Within vdW-DF-cx, the (100) surface of In3PAsSb in Imm2 (6.6 Å film) is found to have an ionization potential (IP) of 4.61 eV.
A 2D sheet of nickel dibromide in R-3m, #166 (1 layer thick) was studied in DFT-LDA, where its largest atomic spin magnetic moment equals 1.308 Bohr magnetons.
Ca₄SeS₃ in Pm-3m, #221 was studied in PET-MAD-S 1.6+D3(BJ) (machine-learned potential), where its bulk elastic modulus equals 58 GPa.
magnesia(001) (slab thickness = 8.4 Å) was studied in r²SCAN, where its mean nearest-neighbour (NN) spacing equals 2.090 Å, its slab thickness between the outermost nuclei equals 6.345 Å and its shortest interatomic distance equals 2.082 Å.
When bulk AlP (F-43m) is measured, the band gap is 2.5 eV. zinc blende aluminium phosphide(110) in F-43m, #216 (slab thickness = 9.7 Å) was studied in GGA-PBE, where its calculated electronic band gap equals 1.00 eV.
Within PBEsol+D3, a substitutional Zn impurity at the In site (Zn_In) in indium(III) fluoride in R-3c, #167 (1 out of 8) is found to have a M_tot per cell of 1 Bohr magnetons and a largest atomic spin magnetic moment of 0.186 Bohr magnetons.
Ti₂FeCoO₆ in R3, #146 was studied in GGA-PBEsol (remark: doubtful: it includes the strain energy of another functional's geometry), where its formation energy from the elements equals -2.20 eV/atom.
The neutral Si vacancy (V_Si) (site 4 of 5) in Pt₇PdGeSi₇ in Pm, #6 (32-atom simulation cell, with respect to the elemental phases) was studied in SevenNet-l3i5 (machine-learned potential), where its defect formation energy equals 1.03 eV.
Within DFT-LDA, Al substituting for Ge in Y2Ti2GeSi in P4mm (1 in 4) is found to have an average DOS within approximately ±0.4 eV of the Fermi level of 1.117 states/eV per atom.
Within PET-OMAD-S (machine-learned potential), Si5Ge3 in P-43m is found to have a VRH shear modulus G of 47.22 GPa, a Hill-averaged Young's modulus of 118.3 GPa, a ΔE_mix vs. Fd-3m Si and Fd-3m Ge of 9.930 meV atom⁻¹, a polycrystalline Poisson's ratio ν (Hill average) of 0.252, an estimated Vickers hardness (empirical correlation) of 7.130 GPa and an aggregate compressional wave velocity V_P of 6.328 km s⁻¹.
Within MACE-MPA-0 (machine-learned potential), Cd₂SiGeO₆ in R-3, #148 is found to have a Debye temperature (elastic) of 577.9 K.
Within GGA-PBE, a (100)-oriented film of CoAl₆ (roughly 9 Å in thickness, a {310} face of the cubic parent, outermost aluminum substituted with ruthenium) (remark: doubtful) is found to have an average DOS within approximately ±0.2 eV of the Fermi level of 0.477 states/eV per atom.
Within GGA-PBEsol, Zn4SSeTe2 in P3m1 is found to have a bulk elastic modulus of 59 GPa.
AlZn3 in P63/mmc was studied in SevenNet-0 (machine-learned potential), where its formation energy from the elements equals 0.02 eV/atom.
Within HSE03, In₂AlSb₂As(11-20) in P3m1, #156 (slab thickness = 8.9 Å) is found to have an ionization potential (IP) of 5.12 eV.
CrSn₂(0001) in P6₄22, #181 (slab thickness = 5.0 Å) was studied in DFT-LDA, where its work function φ equals 4.33 eV.
L12 Au₃Ag(111) in Pm-3m, #221 (slab thickness = 7.0 Å) was studied in AM05, where its average DOS within approximately ±0.2 eV of the Fermi level equals 0.479 states/eV per atom.
Within GGA-PBEsol, a substitutional W impurity at the Ti site (W_Ti) in BeTiNi₂ in P4/mmm, #123 (with 12.5% tungsten) is found to have an average DOS within approximately ±0.4 eV of the Fermi level of 0.635 states/eV per atom.
Ga₅P₂As₃ in Cm, #8 was studied in GGA-PBEsol, where its lowest ω_opt(Γ) (< 0 if imaginary) equals 70.00 cm⁻¹.
Within r2SCAN+D3(BJ), Ga₄Te₃S in P1, #1 is found to have a unit-cell parameter a of 3.962 Å, a cell length b of 6.834 Å and a lattice parameter c of 8.641 Å.
Rb₄IrAuC₄ in P-3m1, #164 was studied in GGA-PBE, where its cell volume per atom equals 27.7 Å³ per atom.
Within GGA-PBE, WMoC(11-20) in P3m1, #156 (slab thickness = 7.6 Å) (remark: doubtful: it includes the strain energy of another functional's geometry) is found to have a surface energy γ of 3.16 J m-2.
Within HSE, CdZrCSe in P3m1, #156 is found to have a calculated maximum gap around the Fermi energy of 1.581 eV and a calculated E_gap (HOMO-LUMO) of 1.581 eV.
HfNbS₄ in P2/m, #10 was studied in rev-vdW-DF2, where its calculated electronic band gap equals 0.00 eV.